Formula & Symmetry & Case & Theory & Remark & Result & observed \\
\hline
YTiO₃F & C2/m & p-type transport & HSE06 + spin-orbit coupling & - & S (900 K, doping 1e+18 cm⁻³) 864 uV/K; S (900 K, doping 1e+19 cm⁻³) 666 uV/K; S (900 K, doping 1e+20 cm⁻³) 468 uV/K; S (900 K, doping 1e+21 cm⁻³) 269 uV/K & - \\
monoclinic GaAlO₃ & C2/m & temp. 300 K & r²SCAN & - & third-order force as a percentage of the second-order force for classical thermal displacements 13; percent of heat-carrying phonon scattering due to four-phonon processes 3; coherences' conductivity κC as a percentage of total lattice thermal conductivity 1 & - \\
C15 CaRh₂ & - & - & r²SCAN & - & TCR at room temperature 0.35 % per K; volume resistivity at 77 K 15 uOhm cm; lowest 8 nm nanowire resistivity among the three axes at room temperature 91 uOhm cm; current-weighted carrier mean free path ℓ (300 K) 2.1 nm; Drude scattering time τ at room temperature 2.8 fs; electron thermal conductivity ke at room temperature (WF law) 9.8 W/(m·K) & - \\
chalcopyrite MgSiN₂ & - & - & r²SCAN & - & high-frequency edge of the phonon DOS 1014 cm^-1; frequency of the highest longitudinal optical (LO) mode at the Γ point 1014 cm^-1; phonon band center 530 cm^-1; first-moment Debye temperature 1017 K; largest gap in the phonon spectrum 19 cm^-1; E_ZPE 98.6 meV atom⁻¹ & MgSiN2 (Pna21): Debye temperature = 900 K (polycrystal, from elastic constants) \\
Ga₂V₄O₉ & C2/c & - & r2SCAN+U & - & constant-volume specific heat capacity at 298 K 0.574 kJ/(kg K) & - \\
chalcopyrite ZnGeN₂ & - & temp. 300 K & r²SCAN & - & a-axis lattice thermal conductivity of a single 100 nm grain 19 W/(m·K); intragrain lattice thermal conductivity along b for a grain size of 100 nm 19 W/(m·K); lattice thermal conductivity κL of an individual 100 nm crystallite along the c axis 20 W/(m·K) & - \\
Cd₂SeS & P4̄m2 & temp. 300 K & r2SCAN+rVV10 & - & κ_lat (a axis) 6.9 W/(m·K); lattice contribution to the b-axis thermal conductivity 6.9 W/(m·K); lattice thermal conductivity along the c axis 6.7 W/(m·K) & - \\
B₂O₃-II & - & - & r²SCAN & signs depend on the cell's orientation & piezoelectric stress coefficient e15 -0.12 C m⁻²; piezoelectric stress coefficient e24 0.80 C m⁻²; piezoelectric stress coefficient e31 0.05 C m⁻²; piezoelectric stress coefficient e32 0.56 C m⁻²; piezoelectric stress coefficient e33 -0.75 C m⁻² & - \\
CuMgVO4 & Cmcm & - & r²SCAN & - & one-dimensional rms displacement of Cu atoms at 298 K 0.148 Å; one-dimensional rms displacement of Mg atoms at 298 K 0.080 Å; one-dimensional rms displacement of V atoms at 298 K 0.067 Å; one-dimensional rms displacement of O atoms at 298 K 0.086 Å & - \\
BaIr2B2 & I4/mmm & - & r²SCAN & - & Drude plasma energy 3.2 eV; rms Fermi velocity √⟨v_F²⟩ 0.57 ×10⁶ m/s; sum of the spin-up and spin-down DOS at the Fermi energy 0.22 per eV per atom; electron-phonon coupling parameter λep 0.30; λtr 0.30; phonon energy at which the cumulative transport electron-phonon coupling reaches half its total 23 meV & - \\
Ba₂YInO₅ & Cmc2₁ & temp. 600 K & r²SCAN & - & phonon frequency below which 50% of the heat is carried 57 cm^-1; phonon frequency below which 90% of the heat is carried 196 cm^-1 & - \\
ullmannite-type BiIrSe & - & temp. 300 K & r²SCAN & - & κL 12 W/(m·K); monoisotopic lattice thermal conductivity 12 W/(m·K); phonon thermal conductivity κph in grains of size 100 nm 5.5 W/(m·K); thermal diffusivity due to phonons 6.4 mm²/s; CV per unit volume 1.86 MJ/(m³ K); heat-capacity-weighted anharmonic phonon linewidth as a percentage of frequency 0.33 & - \\
Cu₃PSe₃S & Cm & temp. 300 K & r²SCAN & - & κL 2.9 W/(m·K); monoisotopic lattice thermal conductivity 2.9 W/(m·K); phonon thermal conductivity κph in grains of size 100 nm 1.4 W/(m·K); thermal diffusivity due to phonons 1.5 mm²/s; CV per unit volume 1.96 MJ/(m³ K); heat-capacity-weighted anharmonic phonon linewidth as a percentage of frequency 4.0 & - \\
layered antiperovskite Li7O2Br3 & I4/mmm & electrons & r2SCAN + spin-orbit coupling & - & peak thermoelectric power factor per relaxation time at room temperature for a thermopower magnitude of 100 μV/K or more 2.8 ×10¹⁰ W/(m K² s); peak thermoelectric power factor per relaxation time at 600 K for a thermopower magnitude of 100 μV/K or more 27 ×10¹⁰ W/(m K² s) & - \\
Ba₃LaInO₆ & R3̄c & - & r²SCAN & - & average on-site IFC (Ba) 96 N/m; average on-site IFC (La) 214 N/m; average on-site IFC (In) 248 N/m; average on-site IFC (O) 102 N/m & - \\
Sr₄Ti₃O₁₀ & I4/mmm & - & r²SCAN & - & pressure coefficient dω/dp of the highest optical phonon 6.6 cm-1/GPa; mode Grüneisen parameter of the highest-frequency phonon 1.46; lowest mode gamma of vibrations at 50 cm-1 or higher 0.14; modulus of volume elasticity 163 GPa & - \\